Calculated properties

With r2SCAN, we obtain for Nb2Mo2O11 (C2) a cell volume per atom of 15.7 Å3/atom.
Calculations on Cu3TeS3Br (#160) with r²SCAN+rVV10 yield a rigidity modulus of 15 GPa and a Young's modulus of 41 GPa.
With r2SCAN, we obtain for BaFeO2F (Imma) a maximum on-site magnetic moment of 3.66 Bohr magnetons, a μ_0M_s of 0.00 T and an energy by which FM order is favored over the best competing order of -363 meV per magnetic atom. Experiment gives BaFeO2F (6H hexagonal perovskite, P63/mmc) an ordered moment of 3.32 μB (for Fe, 300 K, neutron powder diffraction).
With r²SCAN+rVV10, we obtain for UNF2 (#63) a rigidity modulus of 52 GPa and a Young's modulus of 132 GPa.